Compound; Symmetry; Method; Average volume per atom [Å^3/atom]; observed
MgCr2O4; Cmcm; LDA; 8.8; MgCr2O4 (Fd-3m): volume 10.33 Å³/atom (diffraction)
rock-salt BaSe; Fm-3m; LDA; 34.0; volume 35.94 Å³/atom (diffraction)
AuCu3-type Pt3Tm; -; vdW-DF3-opt2; 16.7; volume 16.48 Å³/atom (diffraction)
Cu2O5S2Sc2Sr3; #139; GGA-PBE; 15.7; volume 15.42 Å³/atom (diffraction)
corundum (Al2O3); -; vdW-DF-cx; 8.6; volume 8.50 Å³/atom (diffraction)
α-Si3Ta5; -; r2SCANh; 15.7; volume 15.44 Å³/atom (diffraction)
HfInPd2; #225; SCAN; 17.2; -
magnetoplumbite-type BaFe12O19; -; PBE0; 10.9; volume 10.55 Å³/atom (diffraction)
Lu5Sn3; #193; OFR2; 25.6; -
TbIG (Fe5O12Tb3); -; PBE+D3; 11.8; volume 12.02 Å³/atom (diffraction)
defect stannite HgIn2Te4; -; vdW-DF-cx; 34.5; HgIn2Te4 (I-4): volume 33.81 Å³/atom (diffraction)
C15 Bi2Cs; -; r2SCANh; 38.9; -
HgF; I4/mmm; GGA-PBE; 20.7; volume 18.25 Å³/atom (diffraction)
C14 Fe2Ta; -; BLYP; 13.5; -
alpha-V2O5; Pmmn; LAK; 12.8; volume 12.80 Å³/atom (292 K, diffraction)
ZrO2; P42/nmc; revPBE; 11.8; volume 11.16 Å³/atom (diffraction)
Na6OS8Si3; #14; r2SCAN+D4; 21.5; -
CaCu5-type LaNi5; -; HSEsol; 13.8; volume 14.42 Å³/atom (diffraction)
zinc blende AgI; -; HSEsol; 34.3; volume 34.31 Å³/atom (diffraction)
CsCl-type AlSc; -; rVV10; 19.1; -
EuKPSe4; #11; LDA; 26.3; volume 29.30 Å³/atom (173 K, diffraction)
B20 CoSi; P213; vdW-DF2; 11.6; -
As2In2Sr; #194; r2SCAN+rVV10, at 300 K with vibrations; 28.4; -
B2CNi2Tm; #139; r2SCANh; 10.4; -